Computed values

CsRbF4 [I4_1/amd, no. 141] by PBEsol → B_0 22 GPa
Nb2Ir2GaBi [I-42d, no. 122] by MACE-MPA-0 (machine-learned potential) → B_0 148 GPa
YIn2BiTe4 [P2/m, no. 10] by PET-OMat-S (machine-learned potential) → B_0 27 GPa
C32H26P2O4 [P-1] by HSE06+D3(BJ) → B_0 11 GPa
HfGeO4 [Cmmm, no. 65] by r2SCAN → B_0 242 GPa; vs experiment: HfGeO4 (I41/a): bulk modulus 242 GPa (high-pressure angle-dispersive powder X-ray diffraction)
Ta2Ge3 [C2/m] by MACE-MPA-0 (machine-learned potential) → B_0 186 GPa
PdAgZnCd [F-43m, no. 216] by HSE06 → B_0 105 GPa
Mn4Co2SnSi [P-4m2, no. 115] by PET-OMat-S (machine-learned potential) → B_0 194 GPa
FePd3Ni2 [Cmmm, no. 65] by r2SCAN → B_0 191 GPa
CaIn [Pm-3m, no. 221] by SevenNet-0 (machine-learned potential) → B_0 35 GPa
Pt5Al3 [Cmmm] by PBEsol → B_0 226 GPa
BaRuPtO6 [P-31c, no. 163] by SevenNet-l3i5 (machine-learned potential) → B_0 85 GPa